According to GFN1-xTB (tight binding), wurtzite aluminum arsenide [P6<sub>3</sub>mc, #186] (on the lattice of GaAs) (remark: without LO-TO splitting) has a highest optical phonon frequency at Γ of 293 cm-1. As measured, unstrained AlAs (zinc blende, F-43m) has a highest zone-centre phonon of 363 cm⁻¹ (Raman).

At the PBE+D3(BJ) level, zinc blende indium phosphide [F-43m, #216] (remark: without LO-TO splitting) shows a highest optical phonon frequency at Γ of 298 cm-1. In experiments on InP (F-43m), the highest zone-centre phonon is 302 cm⁻¹ (zinc blende, confocal micro-Raman).

At the SCAN level, zinc blende aluminum antimonide (on the lattice of GaSb) (remark: without LO-TO splitting) shows a highest optical phonon frequency at Γ of 327 cm-1. In the lab, unstrained AlSb (F-43m) shows a highest zone-centre phonon of 319 cm⁻¹ (infrared reststrahlen reflectivity).

According to optB88-vdW, GeSeSnTe [Pmn2<sub>1</sub>, #31] (remark: without LO-TO splitting) has a highest optical phonon frequency at Γ of 173 cm-1.

According to DFT (PBEsol), NbP<sub>2</sub>Ta [Imm2, #44] (-1% biaxial strain in the (010) plane) (remark: without LO-TO splitting) has a highest optical phonon frequency at Γ of 406 cm-1.

At the PET-OMat-S+D3(BJ) (machine-learned potential) level, PtSiTi [F-43m, #216] (remark: without LO-TO splitting) shows a highest optical phonon frequency at Γ of 305 cm-1.

At the SevenNet-0 (machine-learned potential) level, BiHoPt [P4<sub>2</sub>/mmc, #131] (remark: without LO-TO splitting) shows a highest optical phonon frequency at Γ of 135 cm-1.

At the DFT (PBEsol) level, rhombohedral antimony [R-3m, #166] (at 3 GPa) (remark: without LO-TO splitting) shows a highest optical phonon frequency at Γ of 125 cm-1. In experiments on Sb (rhombohedral beta-antimony, R-3m) at ambient pressure, the highest zone-centre phonon is 150.1 cm⁻¹ (Raman microscopy).

According to DFT-LDA, HfO<sub>4</sub>Sn [Cmmm, #65] (+3% biaxial strain in the (001) plane, other dimensions held) (remark: without LO-TO splitting) has a highest optical phonon frequency at Γ of 704 cm-1.

At the PET-OMat-S (machine-learned potential) level, tetragonal O<sub>4</sub>V<sub>2</sub>Zn (remark: doubtful; without LO-TO splitting) shows a highest optical phonon frequency at Γ of 634 cm-1.

At the DFT-LDA level, NiSi<sub>2</sub>Ti [P4/mmm, #123] (+1.5% biaxial strain in the (001) plane) (remark: without LO-TO splitting) shows a highest optical phonon frequency at Γ of 420 cm-1.

According to DFT (PBEsol), SrSi<sub>2</sub> (strontium disilicide) [P4<sub>1</sub>32, #213] (-4.5% biaxial strain in the (111) plane, other dimensions held) (remark: without LO-TO splitting) has a highest optical phonon frequency at Γ of 493 cm-1.

According to PET-OMat-S (machine-learned potential), CsGa<sub>4</sub>H<sub>4</sub>Y [P2/m, #10] (remark: without LO-TO splitting) has a highest optical phonon frequency at Γ of 1322 cm-1.

At the DFT (PBEsol) level, Ga<sub>2</sub>S<sub>2</sub>Te [I4<sub>1</sub>md, #109] (remark: without LO-TO splitting) shows a highest optical phonon frequency at Γ of 386 cm-1.

According to DFT (PBEsol), BrCl<sub>2</sub>Na<sub>3</sub> [P-6m2, #187] (-1.5% biaxial strain in the (0001) plane) (remark: without LO-TO splitting) has a highest optical phonon frequency at Γ of 247 cm-1.

At the MACE-MPA-0 (machine-learned potential) level, a 2D slab of HfSe<sub>2</sub> (hafnium diselenide) (remark: without LO-TO splitting) shows a highest optical phonon frequency at Γ of 208 cm-1.

According to PET-OMAD-S (machine-learned potential), Ag<sub>4</sub>AsSbSr [R3m, #160] (remark: without LO-TO splitting) has a highest optical phonon frequency at Γ of 160 cm-1.

At the DFT (r2SCAN) level, ZnGeN<sub>2</sub> (zinc germanium nitride) [R3m, #160] (remark: without LO-TO splitting) shows a highest optical phonon frequency at Γ of 793 cm-1. Experimentally, ZnGeN2 (Pna21) has a highest zone-centre phonon of 785.9 cm⁻¹ (single crystal, polarized micro-Raman).

At the DFT (PBEsol) level, HfN<sub>2</sub>Ti [P4/mmm, #123] (remark: without LO-TO splitting) shows a highest optical phonon frequency at Γ of 575 cm-1.

At the MACE-MPA-0 (machine-learned potential) level, HfO<sub>6</sub>Pb<sub>2</sub>Ti [I4/m, #87] (remark: without LO-TO splitting) shows a highest optical phonon frequency at Γ of 763 cm-1.

At the DFT (PBE) level, B2 NiAl [Pm-3m] (remark: without LO-TO splitting) shows a highest optical phonon frequency at Γ of 290 cm-1.

At the MACE-MPA-0 (machine-learned potential) level, Ba2CdO3 [C2/c] (remark: without LO-TO splitting) shows a highest optical phonon frequency at Γ of 488 cm-1.

At the SevenNet-0+D3(BJ) (machine-learned potential) level, KO<sub>3</sub>RbSn<sub>2</sub> [R-3m, #166] (+1% biaxial strain in the (0001) plane, other dimensions held) (remark: without LO-TO splitting) shows a highest optical phonon frequency at Γ of 595 cm-1.

According to DFT (PBE), a 2D slab of CoCl<sub>2</sub> (cobalt chloride) (+3.6% biaxial strain in its plane) (remark: without LO-TO splitting) has a highest optical phonon frequency at Γ of 226 cm-1.

At the DFT-LDA level, corundum-type gallium oxide (remark: without LO-TO splitting) shows a highest optical phonon frequency at Γ of 694 cm-1. Experiment gives Ga2O3 (corundum, R-3c) a highest zone-centre phonon of 686.7 cm⁻¹ (film, Raman scattering).

At the MACE-MPA-0+D3(BJ) (machine-learned potential) level, Al<sub>2</sub>LaO<sub>6</sub>Sc [P4/mmm, #123] (remark: without LO-TO splitting) shows a highest optical phonon frequency at Γ of 880 cm-1.

According to vdW-DF-cx, Ta2VP3 [P-6] (remark: without LO-TO splitting) has a highest optical phonon frequency at Γ of 424 cm-1.

At the PET-OMat-S (machine-learned potential) level, Al<sub>3</sub>Mn [Pm-3m, #221] (remark: without LO-TO splitting) shows a highest optical phonon frequency at Γ of 357 cm-1.

At the DFT (PBE) level, L10 FeNi (+1% biaxial strain in the (001) plane) (remark: without LO-TO splitting) shows a highest optical phonon frequency at Γ of 288 cm-1.

At the DFT (PBEsol) level, ZnS [P6222] (remark: without LO-TO splitting) shows a highest optical phonon frequency at Γ of 336 cm-1. As measured, ZnS (F-43m) has a highest zone-centre phonon of 278 cm⁻¹ (at 16 K, by Raman scattering).

At the DFT (PBEsol) level, cooperite (platinum(II) sulfide) (+3% biaxial strain in the (100) plane, other dimensions held) (remark: without LO-TO splitting) shows a highest optical phonon frequency at Γ of 421 cm-1.

At the SevenNet-0 (machine-learned potential) level, Ga2AlPAs2 [Pm] (remark: without LO-TO splitting) shows a highest optical phonon frequency at Γ of 355 cm-1.